DFT results

In8As5Sb3 (space group Pm, no. 6) by DFT-PBE → cell parameter a 9.016 Å, lattice constant b 4.498 Å, length of lattice vector c 12.69 Å, crystal density 5.350 g cm⁻³, ⟨dNN⟩ 2.715 Å, conventional unit cell angle β 90.04 °
AgCuCl2 (space group R-3m, no. 166) by GFN1-xTB (tight binding) → calculated min. direct gap 0.801 eV
rhombohedral BaTiO3 (space group R3m, no. 160), uniaxially strained by -1.2% along [1-100] by DFT-PBE → mean atomic volume 13.5 Å³ per atom; vs expt.: unstrained BaTiO3 (R3m): volume 12.83 Å³/atom (diffraction)
GeSe, free-standing 2D crystal, biaxial in-plane strain ε = +3% by DFT-PBEsol → E_vac − E_VBM 4.78 eV
AuCuO (space group Cmme) by rSCAN (remark: doubtful: it includes the strain energy of another functional's geometry) → formation enthalpy -0.18 eV per atom
La2FeTiO6 (space group Fm-3m, no. 225) by DFT-PBE → near-Fermi-level density of states (DOS, window half-width ≈ 0.2 eV) 0.622 states/eV per atom, degree of spin polarisation around EF -26.57 %, largest local spin magnetic moment μ_spin 2.124 μ_B
CoNi3Ge2Si2 (space group Pm, no. 6) by DFT-PBEsol → minimum first-shell distance around Ge 2.316 Å, longest Ge–X distance (X = first-shell neighbor) 2.747 Å
In2Al3P3As2 (space group R3m, no. 160), biaxially strained by +2.4% in the (0001) plane, cell otherwise fixed by DFT-PBEsol → average electron effective mass 0.09 m_e
K2RbScCl6 (space group Fm-3m, no. 225) by DFT-PBE → mean atomic volume 34.5 Å³ per atom
Ca6MgTl (space group R-3m, no. 166), ε_biax = -1.5% in the (0001) plane by rev-vdW-DF2 → near-Fermi-level density of states (DOS, window half-width ≈ 0.2 eV) 0.790 states/eV per atom
EuZn2CSe (space group P3m1, no. 156), ε_biax = -2% in the (0001) plane by DFT-PBE → cell parameter a 3.786 Å, length of lattice vector c 7.165 Å, crystal density 6.979 g cm⁻³, ⟨dNN⟩ 2.322 Å, minimum first-shell distance around Zn 2.070 Å, longest Zn–X distance (X = first-shell neighbor) 2.223 Å
rock-salt ZnO (space group Fm-3m, no. 225), ε_biax = +1% in the (001) plane by rigid-ion Morse (force field) → mean atomic volume 9.2 Å³ per atom; vs expt.: unstrained ZnO (P63mc): volume 11.90 Å³/atom (298 K, diffraction)
YHF2 (space group P4/mmm, no. 123) by PBE0 → calculated bandgap energy 6.32 eV
Al3GaO6 (space group R-3, no. 148), ε_biax = -2% in the (0001) plane by HSE06@PBE → calculated min. direct gap 7.070 eV; vs expt.: Al3GaO6 (alloy, R-3c): band gap 7.88 eV (film, XPS energy-loss onset)
AlCu2InO4 (space group P-3m1, no. 164), biaxially strained by -2.4% in the (0001) plane, cell otherwise fixed by MACE-MPA-0+D3(BJ) (machine-learned potential) → elastic strain energy 12.11 meV per atom, mean in-plane stress (negative in compression) -7.223 GPa
Sb2RuFeO6 (space group R3, no. 146) by PET-OMat-S (machine-learned potential) → C44 14.58 GPa